r²SCAN+D3(BJ) gives LiMgH2 (P4/mmm) (at p = 10 GPa) a volume of 9.5 Å³ per atom. Stillinger-Weber (force field) predicts that HgS (P63mc) (-1% biaxial strain in the (10-10) plane) has a volume of 24.9 Å³ per atom. When unstrained HgS (F-43m) is measured, the volume is 25.05 Å³/atom (diffraction). RPBE predicts that CoAu2Cu (C2/m) (+2% biaxial strain in the (100) plane) has a volume of 15.9 Å³ per atom. PET-OMat-S (machine-learned potential) predicts that FeTi2S2Se2 (C2/m) has a volume of 17.3 Å³ per atom.